DFT results

Formula  Symmetry  System  expt.  Method  Remark  Result
Ca2PtNi3  R-3m, #166  -  -  GGA-PBEsol  -  second-order elastic constant C33 207.9 GPa; second-order elastic constant C44 54.33 GPa; Drude ħω_p (rms average over x, y and z) 3.589 eV; ħω_p,ab 3.422 eV; unscreened plasma frequency along c 3.900 eV; direction-averaged ρλ 11.33 10⁻¹⁶ Ω m²
Ni3AgN  Pm-3m, #221  -3% biaxial strain parallel to (001)  -  HSE  without LO-TO splitting  highest-frequency Γ mode without LO–TO splitting 705 cm^-1
Ti3S2Se4  P3m1  -  -  optB88-vdW  -  atomic volume 22 Å^3/atom
Al3P2As  P-4m2, #115  -  -  GGA-PBEsol  -  formation energy from the elements -0.5 eV/atom
LuFeNO  P4/mmm, #123  -  -  vdW-DF2  -  electronic density of states near the Fermi level (within about 0.2 eV) 0.737 states/eV per atom; mean magnitude of the group velocity on the Fermi surface 2.123 10⁵ m/s; spin polarization around the Fermi energy -78.09 %; maximum local spin moment 3.470 Bohr magnetons
Sr3SiO5  P-43m, #215  with the lattice vectors of Ba3SiO5  -  evGW0@r2SCAN  -  calculated Eg 4.7 eV
TaNb4Mo  Cmmm, #65  -  -  HSE  -  calculated Eg 0.0 eV
CsNa2SbSe3S  Cm, #8  -  -  GGA-PBEsol  -  formation energy from the elements -0.8 eV/atom
Ga2CS  I-42d, #122  -3.6% biaxial strain in (100), no Poisson relaxation  -  GGA-PBEsol  -  average in-plane stress (σxx + σyy)/2 (tensile > 0) -10.88 GPa
ZrTi2VN4  R3m, #160  -  -  rSCAN  doubtful: it includes the strain energy of another functional's geometry  formation energy from the elements -1.7 eV/atom
A-type Y2O3  P-3m1, #164  [1-100] axis strained uniaxially by +2.25%  unstrained Y2O3 (Ia-3): thermal conductivity 12.8 W/(m K) (295 K)  GGA-PBEsol  doubtful: two programs disagree under PBEsol  κL (⊥ c, 300 K) 5.240 W m-1 K-1
Zn2Cd3Te5  I-4m2, #119  -  Zn0.40Cd0.60Te (alloy, F-43m): band gap 1.84 eV (film, 4.5 K, exciton photoluminescence plus binding energy)  DD-r2SCANH+SOC  -  calculated lowest direct bandgap 1.702 eV
ScPd2Ga  P4/mmm, #123  -  -  GGA-PBEsol  -  direction-averaged ρλ 10.67 10⁻¹⁶ Ω m²; resistivity–mean free path product in the basal plane 10.51 10⁻¹⁶ Ω m²; c-axis resistivity scaling figure of merit (ρ0λ) 11.01 10⁻¹⁶ Ω m²; Poisson's ratio (Voigt–Reuss–Hill average) 0.384; polycrystalline longitudinal sound velocity 4.683 km/s; S-wave velocity of the polycrystalline material 2.036 km/s
TiNbMoAl  P4mm, #99  -  -  LAK  -  electronic density of states near the Fermi level (within about 0.2 eV) 0.469 states/eV per atom; mean magnitude of the group velocity on the Fermi surface 2.813 10⁵ m/s
NaLi3Be2Te3S  Cm, #8  -  -  HISS  -  calculated Eg 3.5 eV
α-Si3N4  -  +3% biaxial strain parallel to (11-20)  unstrained Si3N4 (P31c): optical gap 5.6 eV (powder, diffuse reflectance edge)  HSE  -  calculated lowest direct bandgap 6.143 eV
ScGa2Al2N5  R3m  +1% biaxial strain in the (0001) plane  -  HSE  without LO-TO splitting  highest-frequency Γ mode without LO–TO splitting 809 cm^-1
K2CdGeO4  I-4, #82  -  -  r2SCAN+D3(BJ)  -  ε(0) 11
Ca2Au2PSb  P3m1, #156  at a pressure of 4 GPa  -  LDA  -  calculated Eg 0.0 eV
NaAgHgGeSSe3  P1, #1  -  -  LDA  doubtful: it includes the strain energy of another functional's geometry  formation energy from the elements -0.4 eV/atom
Ba2AuSb  R-3m  -  -  r²SCAN  -  calculated density 6.975 g/cm^3; mean nearest-neighbor separation 3.579 Å; length of lattice vector a 5.844 Å; c 14.33 Å; avg. NN distance at the Sb site (6 neighbors) 3.579 Å
NaGdSe2  R-3m, #166  -2.4% biaxial strain parallel to (0001)  -  GGA-PBEsol  without LO-TO splitting  highest-frequency Γ mode without LO–TO splitting 190 cm^-1
Cd4S3Te  Cm, #8  -1.5% strain along [100], no Poisson relaxation  -  Stillinger-Weber (force field)  -  lowest ω_opt(Γ) (< 0 if imaginary) 75.16 cm^-1
ZrTiCo2Si2  Imma, #74  -  -  HSE  -  electronic density of states near the Fermi level (within about 0.4 eV) 0.451 states/eV per atom; isotropic shear modulus μ (Hill approximation) 103.7 GPa; modulus of elasticity (Hill average) 261.6 GPa; highest Gamma-point phonon wavenumber of the calculated cell 441.4 cm^-1; mixing energy relative to ZrCoSi and TiCoSi in the P4/nmm structure 24.90 meV atom⁻¹; Poisson's ratio (Voigt–Reuss–Hill average) 0.261
CaWO4  I41/a, #88  at a pressure of 3 GPa  -  r2SCANh  -  calculated Eg 5.4 eV
LaPt5  P6/mmm, #191  -  volume 18.42 Å³/atom (diffraction)  WC  -  atomic volume 18 Å^3/atom
RbLuRuH6  F-43m  -  -  r²SCAN  -  lowest ω_opt(Γ) (< 0 if imaginary) -32.16 cm^-1; average high-frequency dielectric constant 4.895; directionally averaged long-wavelength refractive index 2.212; signed birefringence (nε − nω) 0.000
chalcopyrite ZnSiAs2  I-42d, #122  -  -  PBEsol+D3(BJ)  -  atomic volume 21 Å^3/atom
MgZnCdS3  P1  -  -  HSE  -  calculated lowest direct bandgap 3.170 eV; harmonic mean of the directional hole effective masses 0.494 m_0; isotropic shear modulus μ (Hill approximation) 23.65 GPa; modulus of elasticity (Hill average) 63.16 GPa; Poisson's ratio (Voigt–Reuss–Hill average) 0.335; polycrystalline longitudinal sound velocity 5.110 km/s
BiGaS3  P21/m, #11  -  -  r²SCAN  -  calculated density 4.688 g/cm^3; mean nearest-neighbor separation 2.382 Å; length of lattice vector a 5.610 Å; b 3.897 Å; c 12.31 Å; cell angle beta (conventional cell) 99.42 degrees
Ag2RbPS4  I-42m, #121  -  -  PET-OMat-S (machine-learned potential)  -  atomic volume 24 Å^3/atom
SrCuN  P42/mmc, #131  -  -  MACE-MPA-0 (machine-learned potential)  -  lowest ω_opt(Γ) (< 0 if imaginary) 94.27 cm^-1